Calculated properties

Measurements on Li (P63/mmc) find a = 3.111 Å (alpha, hcp (Mg type), below 72 K) and a density of 0.544 g/cm³ (hcp, 78 K, X-ray diffraction). With PBEsol, we obtain for hcp Li a lattice parameter along the a axis of 3.033 Å, a unit-cell edge length c of 5.079 Å, a ρ of 0.570 g/cm3 and an avg. NN distance rNN of 3.033 Å.
Experimentally, unstrained AlN (hexagonal, P63mc) has a density of 3.26 g/cm³ (theoretical). Experimentally, unstrained AlN (wurtzite, P63mc) has a = 3.112, c = 4.981 Å. With PBEsol, we obtain for AlN (-1% (0001) biaxial strain) a lattice parameter along the a axis of 3.090 Å, a unit-cell edge length c of 5.026 Å, a ρ of 3.276 g/cm3, an avg. NN distance rNN of 1.885 Å, a shortest Al–X distance (X in the first shell) of 1.885 Å and a distance from aluminum to the furthest atom in its first coordination sphere of 1.904 Å.
When Al3Nb (DO22, I4/mmm) at ambient pressure is measured, the density is 4.5 g/cm³ (approximate). When Al3Nb (D0_22, I4/mmm) at ambient pressure is measured, a = 3.845, c = 8.601 Å. Calculations on D022 Al3Nb (at a pressure of 5 GPa) with PBEsol yield a lattice parameter along the a axis of 3.781 Å, a unit-cell edge length c of 8.463 Å, a ρ of 4.773 g/cm3, an avg. NN distance rNN of 2.673 Å, a shortest Al–X distance (X in the first shell) of 2.673 Å and a distance from aluminum to the furthest atom in its first coordination sphere of 2.837 Å.
Calculations on As2BGa (R3m) with PBEsol yield a lattice parameter along the a axis of 3.690 Å, a unit-cell edge length c of 18.48 Å, a ρ of 5.266 g/cm3, an avg. NN distance rNN of 2.177 Å, a shortest B–X distance (X in the first shell) of 2.064 Å and a distance from boron to the furthest atom in its first coordination sphere of 2.223 Å.
Experimentally, unstrained O3PbTi (P4mm) has a = 3.9, c = 4.151 Å (diffraction). With PBEsol, we obtain for macedonite (O3PbTi) (+2% (001) biaxial strain) a lattice parameter along the a axis of 3.939 Å, an avg. NN distance rNN of 2.012 Å, a shortest Pb–X distance (X in the first shell) of 2.522 Å and a distance from lead to the furthest atom in its first coordination sphere of 2.816 Å.
In experiments on AsNaSr (P-62m), a = 7.829, c = 4.585 Å (diffraction). Calculations on AsNaSr (P-62m) with PBEsol yield a lattice parameter along the a axis of 7.774 Å, a unit-cell edge length c of 4.556 Å, a ρ of 3.876 g/cm3 and an avg. NN distance rNN of 3.058 Å.
When SrSe (Fm-3m) is measured, a = 6.24 Å (NaCl type) and the density is 4.544 g/cm³. With PBEsol, we obtain for rock-salt SrSe (Fm-3m) a lattice parameter along the a axis of 6.204 Å, a ρ of 4.633 g/cm3, an avg. NN distance rNN of 3.102 Å and a mean interatomic distance between selenium and its 6 nearest neighbouring atoms of 3.102 Å.
Measurements on unstrained OZn (P63mc) find a density of 5.6 g/cm³ (pigment). Measurements on unstrained OZn (wurtzite, P63mc) find a = 3.249, c = 5.204 Å. With PBEsol, we obtain for OZn ([0001] axis strained uniaxially by -1%) a lattice parameter along the a axis of 3.249 Å, a unit-cell edge length c of 5.173 Å, a ρ of 5.716 g/cm3, an avg. NN distance rNN of 1.972 Å, a shortest Zn–X distance (X in the first shell) of 1.972 Å and a distance from zinc to the furthest atom in its first coordination sphere of 1.979 Å.
Experiment gives B2Sc (P6/mmm) a = 3.146, c = 3.517 Å (AlB2 type) and a density of 3.67 g/cm³ (AlB2 type, 298 K). Calculations on AlB2-type B2Sc with PBEsol yield a lattice parameter along the a axis of 3.127 Å, a unit-cell edge length c of 3.483 Å, a ρ of 3.749 g/cm3, an avg. NN distance rNN of 2.039 Å, a shortest B–X distance (X in the first shell) of 1.805 Å and a distance from boron to the furthest atom in its first coordination sphere of 1.805 Å.
Experiment gives Ti (P63/mmc) a = 2.95, c = 4.683 Å (α, hcp) and a density of 4.5 g/cm³ (298 K). With PBEsol, we obtain for α-Ti a lattice parameter along the a axis of 2.902 Å, a unit-cell edge length c of 4.586 Å, a ρ of 4.752 g/cm3, an avg. NN distance rNN of 2.840 Å, a shortest Ti–X distance (X in the first shell) of 2.840 Å and a distance from titanium to the furthest atom in its first coordination sphere of 2.902 Å.
Experiment gives KNbO3 (rhombic, Amm2) a density of 4.64 g/cm³. With PBEsol, we obtain for rhombohedral KNbO3 (R3m) a lattice parameter along the a axis of 5.657 Å, a unit-cell edge length c of 6.946 Å, a ρ of 4.659 g/cm3, an avg. NN distance rNN of 2.072 Å, a shortest K–X distance (X in the first shell) of 2.754 Å and a distance from potassium to the furthest atom in its first coordination sphere of 2.914 Å.
When PbSe (Fm-3m) is measured, a = 6.15 Å (300 K) and the density is 8.15 g/cm³ (cubic). Calculations on clausthalite (PbSe) with PBEsol yield a lattice parameter along the a axis of 6.104 Å, a ρ of 8.359 g/cm3 and an avg. NN distance rNN of 3.052 Å.
Measurements on LiPZn (F-43m) find a = 5.78 Å (antifluorite type). Calculations on LiPZn (F-43m) with PBEsol yield a lattice parameter along the a axis of 5.674 Å, a ρ of 3.756 g/cm3 and an avg. NN distance rNN of 2.457 Å.
Calculations on ordered In0.5Ga0.5N (P3m1) (-1.2% (0001) biaxial strain) with PBEsol yield a lattice parameter along the a axis of 3.311 Å, a unit-cell edge length c of 5.533 Å, a ρ of 6.721 g/cm3, an avg. NN distance rNN of 1.984 Å, a shortest N–X distance (X in the first shell) of 1.921 Å and a distance from nitrogen to the furthest atom in its first coordination sphere of 2.160 Å.
In the lab, Hf (HCP, P63/mmc) at ambient pressure shows a = 3.188, c = 5.042 Å. In the lab, Hf (α, hexagonal, P63/mmc) at ambient pressure shows a density of 13.31 g/cm³ (293 K). Calculations on hcp Hf (at a pressure of 2 GPa) with PBEsol yield a lattice parameter along the a axis of 3.140 Å, a unit-cell edge length c of 4.977 Å, a ρ of 13.95 g/cm3, an avg. NN distance rNN of 3.079 Å, a shortest Hf–X distance (X in the first shell) of 3.079 Å and a distance from hafnium to the furthest atom in its first coordination sphere of 3.140 Å.
With PBEsol, we obtain for ordered Cd0.5Hg0.5Te (P3m1) a lattice parameter along the a axis of 4.603 Å, a unit-cell edge length c of 7.543 Å, a ρ of 6.818 g/cm3 and an avg. NN distance rNN of 2.820 Å.
As measured, unstrained KS2Y (α-NaFeO2 type, R-3m) has a = 4.022 Å (X-ray diffraction). Calculations on KS2Y (R-3m) (-0.75% (0001) biaxial strain) with PBEsol yield a lattice parameter along the a axis of 3.961 Å, a unit-cell edge length c of 21.82 Å, a ρ of 3.228 g/cm3, an avg. NN distance rNN of 2.831 Å, a shortest S–X distance (X in the first shell) of 2.728 Å and a distance from sulfur to the furthest atom in its first coordination sphere of 2.728 Å.
Calculations on InAlN2 (P3m1) (-1.6% biaxial strain in the (0001) plane) with PBEsol yield a lattice parameter along the a axis of 3.254 Å, a unit-cell edge length c of 5.504 Å, a ρ of 5.587 g/cm3, an avg. NN distance rNN of 1.943 Å, a shortest In–X distance (X in the first shell) of 2.086 Å and a distance from indium to the furthest atom in its first coordination sphere of 2.170 Å.
As measured, HNa (Fm-3m) has a = 4.89 Å (rock salt) and a density of 1.4 g/cm³ (rock-salt). With PBEsol, we obtain for rock-salt HNa a lattice parameter along the a axis of 4.791 Å, a ρ of 1.449 g/cm3, an avg. NN distance rNN of 2.396 Å and a mean interatomic distance between hydrogen and its 6 nearest neighbouring atoms of 2.396 Å.
With PBEsol, we obtain for N2SiZn (P3m1) (at a pressure of 3 GPa) a lattice parameter along the a axis of 3.027 Å, a unit-cell edge length c of 5.186 Å, a ρ of 4.902 g/cm3, an avg. NN distance rNN of 1.774 Å, a shortest N–X distance (X in the first shell) of 1.650 Å and a distance from nitrogen to the furthest atom in its first coordination sphere of 2.063 Å.
In the lab, CSi (F-43m) shows a = 4.358 Å (β) and a density of 3.21 g/cm³ (3C). Calculations on beta-CSi with PBEsol yield a lattice parameter along the a axis of 4.356 Å, a ρ of 3.222 g/cm3, an avg. NN distance rNN of 1.886 Å and a d_min(Si–any atom) of 1.886 Å.
Experimentally, Nb (Im-3m) has a = 3.301 Å (cubic) and a density of 8.6 g/cm³ (fibre). Calculations on Nb with PBEsol yield a lattice parameter along the a axis of 3.268 Å, a ρ of 8.838 g/cm3 and an avg. NN distance rNN of 2.830 Å.
In the lab, unstrained Al3Ti (I4/mmm) shows a density of 3.36 g/cm³. In the lab, unstrained Al3Ti (tetragonal, I4/mmm) shows a = 3.848 Å. Calculations on D022 Al3Ti (-0.75% (001) biaxial strain) with PBEsol yield a lattice parameter along the a axis of 3.786 Å, a unit-cell edge length c of 8.581 Å, a ρ of 3.478 g/cm3, an avg. NN distance rNN of 2.677 Å, a shortest Al–X distance (X in the first shell) of 2.677 Å and a distance from aluminum to the furthest atom in its first coordination sphere of 2.861 Å.
When Bi2CaMg2 (P-3m1) is measured, a = 4.733, c = 7.678 Å (CaAl2Si2 type, trigonal, 300 K, neutron powder diffraction) and the density is 5.8 g/cm³ (Al2CaSi2 type, direct density measurement). Calculations on Bi2CaMg2 (P-3m1) with PBEsol yield a lattice parameter along the a axis of 4.732 Å, a unit-cell edge length c of 7.601 Å, a ρ of 5.706 g/cm3 and an avg. NN distance rNN of 2.987 Å.